First-principles data

Task: estimate the revPBE+D3 result for CaCu5-type LaNi$_5$ (P6/mmm, no. 191).
Answer: Ni spin moment 0.36 μB

Task: estimate the TASK result for γ-Ge$_3$N$_4$ (on the r2SCAN structure).
Answer: calculated E$_g$ (direct) 3.34 eV

Q: What does hybrid DFT (HSE06) give for ISbTe (C2/m, no. 12) (on the r2SCAN+rVV10 structure)?
A: The calculated band gap E$_g$ is 1.2 eV.
As measured, ISbTe (phase not stated) has an optical gap of 1.25 eV (along c, E parallel to c).

Q: What does DFT (r2SCAN) give for MoPt2-type Pt$_2$V (Immm, no. 71) (remark: in its own antiferromagnetic order)?
A: The net magnetization is 0.0 μ_B/atom.

Task: estimate the PBE+D3 result for rock-salt RbF (Fm-3m).
Answer: length of lattice vector a 5.671 angstrom
In the lab, it shows a = 5.64 Å (298 K).

Q: What does revTPSS give for AgCd2GaS4 (Pmn21)?
A: The length of lattice vector a is 8.206 angstrom, the cell parameter along the b axis is 6.953 angstrom and the lattice parameter c is 6.638 angstrom.
When it is measured, a = 8.139, b = 6.939, c = 6.601 Å (on the paper's own axes).

Task: estimate the hybrid DFT (HSE06) result for orthorhombic Te$_2$W (remark: the same as without the splitting, since it is a metal in HSE06).
Answer: highest vibrational frequency at Γ including longitudinal-transverse optical splitting 250 cm⁻¹

Q: What does PET-MAD (a learned potential that was trained on r2SCAN), at its own relaxed structure and not DFT's give for L12 Al$_3$Sc?
A: The formation energy is -0.5 eV per atom.
When it is measured, the formation enthalpy is -174 kJ/mol (L12 ordered cubic, 300 K).

Task: estimate the revPBE+D3 result for copper metaborate B$_2$CuO$_4$ (remark: in its own antiferromagnetic order).
Answer: net magnetization 0.0 μ_B/atom

Q: What does DFT (r2SCAN) give for BaNaO$_9$P$_3$ (P2$_1$2$_1$2$_1$, no. 19)?
A: The formation energy is -2.6 eV per atom.

Task: estimate the revPBE result for O$_{12}$P$_3$RbTi$_2$ (R$\bar{3}$c, no. 167).
Answer: formation energy -2.4 eV per atom

Q: What does vdW-DF2 give for EuGeKS$_4$ (P2$_1$, no. 4)?
A: The formation energy is -1.2 eV per atom.

Task: estimate the r2SCAN, corrected for spin-orbit coupling result for As$_2$Cd$_4$I$_3$ (Pa$\bar{3}$, no. 205).
Answer: calculated band gap E$_g$ 1.7 eV

Q: What does rVV10 give for Ge$_3$Ti$_5$ (P6$_3$/mcm, no. 193)?
A: The formation energy is -0.6 eV per atom.
In experiments on it, the formation enthalpy is -558.4 kJ/mol, or -0.7234 eV/atom (powder, 298 K, Knudsen effusion mass spectrometry).

Q: What does HSE06+D3 give for CsCl-type AuCs?
A: The volume per atom is 36 Å³ per atom.
In experiments on AuCs (Pm-3m), the volume is 38.60 Å³/atom (293 K, diffraction).

Task: estimate the B3LYP result for α-Cr$_2$O$_3$.
Answer: bulk modulus K 225 GPa
As measured, Cr2O3 (R-3c) has a bulk modulus of 234 GPa.

Task: estimate the vdW-DF3-opt2 result for Heusler Co2FeGe (Fm-3m).
Answer: formation energy -0.1 eV per atom
When it is measured, the formation enthalpy is -46.39 kJ/mol (powder, 298 K, high-temperature direct synthesis calorimetry).

Q: What does r2SCAN+rVV10 give for Heusler Pd$_2$SnTi (Fm$\bar{3}$m, no. 225)?
A: The volume per atom is 16 Å³ per atom.

Q: What does rVV10 give for PbCl2-type S$_2$Th (Pnma, no. 62)?
A: The formation energy is -2.1 eV per atom.
In the lab, it shows a formation enthalpy of -626.3 kJ/mol (298 K).

Task: estimate the mBJ result for wurtzite-stannite CdGeLi$_2$S$_4$ (on the r2SCAN structure).
Answer: calculated E$_g$ (direct) 3.64 eV
In experiments on it, the optical gap is 3.1 eV (diffuse-reflectance spectroscopy).

Q: What does HSE06+D3 give for B$_6$Ba (Pm$\bar{3}$m, no. 221)?
A: The bulk modulus K is 159 GPa.

Task: estimate the vdW-DF2 result for FeO$_4$Sb$_2$ (P4$_2$/mbc, no. 135).
Answer: length of lattice vector a 8.891 angstrom and lattice parameter c 6.125 angstrom
In the lab, it shows a = 8.596, c = 5.91 Å (300 K, X-ray powder diffraction).

Q: What does optB86b-vdW give for rutile F$_2$Mn?
A: The Mn spin moment is 4.14 μB.
When it is measured, the ordered moment is 5 μB (rutile, for Mn).

Task: estimate the OFR2 result for Hg$_3$S$_4$Tl$_2$ (C2/c, no. 15).
Answer: calculated band gap E$_g$ 1.6 eV
Experimentally, Hg3S4Tl2 (C2/c) has an optical gap of 2.05 eV (at an unstated temperature).